{"formula": "In3AsSb2", "sg": "I4/mmm", "case": "-4.5% biaxial strain in the (001) plane", "xc": "SevenNet-0 (machine-learned potential)", "volume [Å³ per atom]": 27.3}
{"formula": "monoclinic Sn2Mo2S5Se3", "sg": "Cm", "xc": "LDA", "remark": "doubtful: the average over energy may be far from the value at the Fermi level itself, and can even change the other way", "density of states within about 0.4 eV of the Fermi level [states/eV per atom]": 0.504}
{"formula": "orthorhombic ordered W0.25Mo0.75Te2", "sg": "Imm2", "xc": "rev-vdW-DF2", "lattice constant a [Å]": 3.535, "lattice constant b [Å]": 28.14, "lattice constant c [Å]": 6.123, "density [g/cm³]": 8.139, "mean distance to the nearest neighbour [Å]": 2.732, "shortest distance from Mo to its first shell of neighbours [Å]": 2.731}
{"formula": "rock-salt titanium carbide", "sg": "Fm-3m", "case": "at p = 8 GPa", "xc": "PBEsol", "lattice constant a [Å]": 4.254, "density [g/cm³]": 5.166, "mean distance to the nearest neighbour [Å]": 2.127, "shortest distance from C to its first shell of neighbours [Å]": 2.127, "longest distance from C to its first shell of neighbours [Å]": 2.127, "change in volume [%]": -2.809, "experiment": "TiC (Fm-3m) at ambient pressure: a = 4.32 Å, density = 4.91 g/cm³ (293 K)"}
{"formula": "tetragonal dicobalt arsenide", "sg": "P4/nmm", "case": "in the unit cell of Cu2As", "xc": "PBEsol", "magnetic moment [μB per atom]": 0.39}
{"formula": "InGa3As4", "sg": "P-43m", "case": "-2.4% biaxial strain in the (001) plane", "xc": "LDA", "calculated band gap [eV]": 0.15, "experiment": "In0.25Ga0.75As (alloy, F-43m): band gap = 1.18 eV (film, strained on GaAs, optical measurement)"}
{"formula": "1T-HfS2", "sg": "P-3m1", "case": "+1.6% biaxial strain in the (0001) plane", "xc": "PBE+D3(BJ)", "remark": "without LO-TO splitting", "highest zone-center phonon [cm⁻¹]": 324, "experiment": "unstrained HfS2 (1T, P-3m1): highest zone-centre phonon = 337.4 cm⁻¹ (single crystal, 300 K, Raman scattering)"}
{"formula": "Mo3SSe3Te2", "case": "atomically thin sheet, biaxial in-plane strain ε = +1%", "xc": "HSE06@PBE", "calculated smallest direct gap [eV]": 1.854}